DFT results

- N2NbV (Pmm2): PET-OMat-S (machine-learned potential) bulk modulus B 325 GPa
- CHf3N2 (P21/m): PBEsol cell volume per atom 11.6 Å³ per atom
- Cd3Mn2Te5 (R-3m), collinear AFM, moments changing sign from one (10-10) plane to the next: r2SCAN (remark: doubtful: it includes the strain energy of another functional's geometry) energy difference ΔE with respect to the ferromagnetically initialised state -8.03 meV per Mn atom
- SSeTi, two-dimensional crystal, in-plane uniaxial ε = +2.4%, ⊥ shortest lattice translation, other dimensions kept constant: r2SCAN electron affinity χ 5.56 eV
- AlLaO4Sr (I4mm): HSE06@PBE calculated min. direct gap 5.197 eV
- Cu7Ni (C2/m): PBE calculated bandgap energy 0.00 eV
- Pt3CdO6 (Cmmm): rSCAN ΔHf -0.87 eV per atom
- HfZrO4 (P-4m2), +2% uniaxial strain along [110]: PBEsol unit-cell edge length a 3.597 angstrom, lattice parameter c 5.141 angstrom, mass density 8.335 g/cm³, mean nearest-neighbor separation 2.073 angstrom, d_min(Zr–first shell) 2.079 angstrom, d_max from Zr to its first coordination shell 2.079 angstrom
- InLiO2 (R-3m), [0001] axis strained by +1.5%, remaining dimensions unchanged: PET-OMAD-S (machine-learned potential) minimum optical phonon frequency ω_min at the Γ point (imaginary modes negative) 89.61 cm⁻¹
- C5WZr4 (R-3m), -1.2% strain applied along the [0001] axis: PBEsol D(E) averaged from about 0.2 eV below to about 0.2 eV above EF 0.235 states/eV per atom, strain energy Es 2.279 meV/atom, applied uniaxial stress (σ > 0 for tension) -4.840 GPa
- O2Sc2Se (I4/mmm), at 15 gigapascals: rev-vdW-DF2 calculated bandgap energy 1.32 eV
- 2H-Se2W: rev-vdW-DF2 calculated min. direct gap 1.512 eV [experimental value: smallest direct gap = 1.73 eV (2H)]
- AlGa3In2Sb6 (P3m1): PBEsol ΔHf -0.07 eV per atom
- Bi6Nb5Ta (Cm): r2SCAN mass density 11.43 g/cm³, mean nearest-neighbor separation 2.873 angstrom, unit-cell edge length a 13.11 angstrom, b-axis length 3.828 angstrom, lattice parameter c 11.50 angstrom, β (conventional cell) 107.0 °
- Ge2S2TeSe, sheet: PBE (remark: doubtful) workfunction 4.92 eV
- ordered Hf0.25Zr0.75O2 (P-42m): LDA calculated min. direct gap 4.174 eV
- C2CuN2S2 (P-1): r²SCAN+D4 D(E) averaged from about 0.2 eV below to about 0.2 eV above EF 0.225 states/eV per atom
- CoNbSi2 (Pmmm), same cell size and shape as HfCoSi2: PBEsol mean nearest-neighbor separation 2.657 angstrom, average of the 12 shortest interatomic distances from the Nb site 2.682 angstrom
- Ga2InLaS6 (P4/mmm): PBEsol D(E) averaged from about 0.2 eV below to about 0.2 eV above EF 0.719 states/eV per atom
- CdMgCl4, sheet, +1.6% biaxial strain in its plane: HSE06 calculated min. direct gap 5.581 eV
- AgCo (P63/mmc): PET-OMat-S (machine-learned potential) G_Hill 43.50 GPa, Hill-averaged Young's modulus 117.2 GPa, elastic modulus C11 208.2 GPa, elastic modulus C12 122.3 GPa, elastic modulus C13 72.18 GPa, elastic modulus C33 201.5 GPa
- double perovskite Ca2CoO6Os: PBE+U unit-cell edge length a 5.407 angstrom, b-axis length 5.646 angstrom, lattice parameter c 9.403 angstrom, β (conventional cell) 124.9 ° [experimental value: a = 5.392, b = 5.556 Å (300 K, neutron powder diffraction, on the paper's own axes)]
- MnNbSn2 (P21): PBEsol mass density 8.577 g/cm³, mean nearest-neighbor separation 2.712 angstrom, unit-cell edge length a 5.325 angstrom, b-axis length 5.257 angstrom, lattice parameter c 5.331 angstrom, β (conventional cell) 91.49 °
- Bi2O6W (Cmce): PBEsol (remark: doubtful) average electron effective mass 0.32 m_e
- As (Cmce), +3% uniaxial strain along [001]: LDA cell volume per atom 21.5 Å³ per atom [experimental value: unstrained As (Cmce): volume = 22.43 Å³/atom (diffraction)]
- Ag2Cs2Se4Ti (P42/mcm): PBEsol cell volume per atom 29.3 Å³ per atom
- CaOsSe3 (I4/mcm): PBE cell volume per atom 22.9 Å³ per atom
- WS2 (P63/mmc), +1.2% biaxial strain in the (0001) plane: MS2 average electron effective mass 0.55 m_e
- Zr2HfSnTe8, sheet: PBEsol workfunction 5.12 eV
- O4TaV (I41md): PET-OMat-S (machine-learned potential) relative energy E_rel (reference: Cmc21 structure) -148.2 meV/atom
- pyrite-type PdSe2, [111] axis strained by -3%, remaining dimensions unchanged: PW91 calculated bandgap energy 0.00 eV [experimental value: unstrained PdSe2 (layered pentagonal, Pbca): band gap = 0.49 eV (300 K, photoconductor spectral response)]
- wurtzite AsIn, same cell size and shape as InP: PET-OMat-S (machine-learned potential) (remark: without LO-TO splitting) highest Γ-point phonon frequency 231 cm⁻¹ [experimental value: AsIn (P63mc): highest zone-centre phonon = 217.2 cm⁻¹ (nanostructure, 78 K, Raman scattering)]